Simulation summary

| Crystal | Symmetry | Case | Theory | Remark | Result | measured |
|---|---|---|---|---|---|---|
| PdCu$_{4}$ | No. 12 | Au on the Pd site, 1/6 substitution | optB86b-vdW | - | DOS within ~0.4 eV of E$_{F}$ 0.315 states/eV per atom | - |
| TlInSe | C2/m | (100) surface, 5.4 Å film | HSE | - | calculated lowest direct band-gap energy E$_{dir}$ 1.706 eV | - |
| (110) MgV$_{2}$Ir$_{3}$ surface | No. 123 | thickness t = 9.9 Å | r2SCAN+SOC | doubtful: it includes the strain energy of another functional's geometry | surface energy 2.49 J/m2 | - |
| PbZn$_{3}$SSe$_{3}$ | No. 25 | - | HSE | - | cell volume per atom 25.6 Å³/atom | - |
| (001) PbTe$_{2}$ surface | No. 205 | thickness t = 7.6 Å | GGA-PBEsol | - | surface energy 0.15 J/m2 | - |
| (11$\bar{2}$0) Ca$_{4}$N$_{2}$BrI surface | No. 166 | thickness t = 9.3 Å | HISS+SOC | - | E$_{vac}$ − E$_{CBM}$ 1.86 eV | - |
| ZrCo$_{2}$Zn | No. 123 | Cd on the Zn site, 1/8 substitution | r²SCAN | - | ΔE$_{sub}$ 0.86 eV | - |
| tetragonal SrCuO$_{2}$ | - | Ca on the Sr site, 1/8 substitution | PBEsol+DMFT | - | largest long-lived d-shell local moment in the paramagnetic state 0.159 μ_B; max. instantaneous d moment 0.754 μ_B | - |
| (100) La$_{3}$Ni$_{2}$Ge$_{2}$ surface | No. 71 | thickness t = 10.6 Å | HSE | - | calculated bandgap 0.00 eV | - |
| Ti7Rh | Immm | (100) surface, 7.7 Å film | LDA | - | work function 3.07 eV | - |
| TiPdTe$_{4}$ | No. 164 | Co on the Pd site, 1/4 substitution | PET-OMat-S (machine-learned potential) | doubtful: it includes the strain energy of another functional's geometry | ΔE$_{sub}$ 0.09 eV | - |
| Tl2HgSe2 | Pbam | (010) surface, 11.4 Å film | GGA-PBEsol | - | ionization potential 5.12 eV | - |
| Sr2HfIrO6 | C2/m | - | BEEF-vdW | - | DOS within ~0.4 eV of E$_{F}$ 0.394 states/eV per atom; electron spin polarization in an energy window around E$_{F}$ -38.33 %; maximum atom-resolved spin moment 0.601 μ_B | - |
| CaBi$_{2}$S$_{4}$ | No. 166 | - | rVV10 | - | effective mass of electrons 0.26 mₑ | - |
| LaIr$_{4}$Se$_{8}$ | No. 166 | P on the Se site (site 1 of 2), 1/16 substitution | GGA-PBEsol | - | DOS within ~0.4 eV of E$_{F}$ 0.301 states/eV per atom | - |
| SnSi$_{3}$CGe$_{3}$ | No. 38 | In on the Si site (4-fold site), 1/12 substitution | AM05 | - | DOS within ~0.4 eV of E$_{F}$ 0.262 states/eV per atom | - |
| (11$\bar{2}$0) TlMnAsI$_{6}$ surface | No. 149 | thickness t = 14.6 Å | GAM | doubtful: it includes the strain energy of another functional's geometry | surface energy 0.00 J/m2 | - |
| Pt8PdCu2 | P-1 | neutral B interstitial, 33-atom cell | HSE | - | DOS within ~0.4 eV of E$_{F}$ 0.679 states/eV per atom | - |
| (100) Nb$_{5}$Fe surface | No. 65 | thickness t = 6.8 Å | r²SCAN | - | net magnetic moment μ 0.27 μB/atom | - |
| (110) SrLaAuGe surface | No. 216 | thickness t = 7.9 Å | HSE | - | calculated bandgap 0.00 eV | - |
| Cs$_{2}$ZnCl$_{4}$F | No. 123 | - | GGA-PBEsol | - | cell volume per atom 29.4 Å³/atom | - |
| PtNi2Al3 | P4/mmm | - | r²SCAN | - | unit cell dimension a 2.903 Å; cell parameter along the c axis 8.992 Å | - |
| Cu3SbTe4 | I-42m | - | MS1 | - | DOS within ~0.4 eV of E$_{F}$ 0.364 states/eV per atom | - |
| RbAuCl$_{4}$ | No. 15 | - | DD-RSH-CAM | - | calculated max. energy gap near E$_{F}$ 4.956 eV; calculated HOMO-LUMO energy gap ΔE$_{HL}$ 4.956 eV | optical gap = 2.37 eV (layered ABX4 type, monoclinic, powder absorption spectroscopy) |